Computed values

Compound	Space group	System	experiment	Theory	Remark	Highest optical phonon frequency at Γ [cm-1]
Si3 Sn1	P-3m1	(10-10) plane strained biaxially by -1.5%	-	GFN1-xTB (tight binding)	without LO-TO splitting	476
Ag1 Cu2 La2	P4/mbm	-	-	PBE+D3	without LO-TO splitting	186
Al3 As2 Sb1	Imm2	-	-	DFT-PBEsol	without LO-TO splitting	350
Nb1 P2 Ta1	Imm2	-	-	DFT-PBE	without LO-TO splitting	392
cubic BaZrO3	-	+4.5% biaxial strain parallel to (001), zero out-of-plane strain	unstrained BaZrO3 (cubic perovskite, Pm-3m): highest zone-centre phonon 516 cm⁻¹ (single crystal, infrared reflectivity with Kramers-Kronig analysis)	MACE-MPA-0 (machine-learned potential)	without LO-TO splitting	437
Ge3 Ru4 Si1	R3	-	-	SevenNet-l3i5 (machine-learned potential)	without LO-TO splitting	397
Se2 V1	-	sheet, with the lattice vectors of NbSe2	-	MACE-MPA-0 (machine-learned potential)	without LO-TO splitting	284
matlockite-type BaFI	P4/nmm	-	-	DFT-PBEsol	without LO-TO splitting	244
Cr3 Li1 O8	Pnnm	-	-	DFT-PBEsol	not the ground state; without LO-TO splitting	1050
Bi1 Cl6 Li1	R-3	ε_[0001] = +1%, uniaxial	-	PET-OMat-S (machine-learned potential)	without LO-TO splitting	258
Al4 Ni3 Rh1	Im-3m	-	-	DFT-PBE	without LO-TO splitting	362
S2 Zr1	P-3m1	with the lattice vectors of TiS2	unstrained S2 Zr1 (1T trigonal, P-3m1): highest zone-centre phonon 334 cm⁻¹ (300 K, micro-Raman spectroscopy)	vdW-DF-cx	without LO-TO splitting	378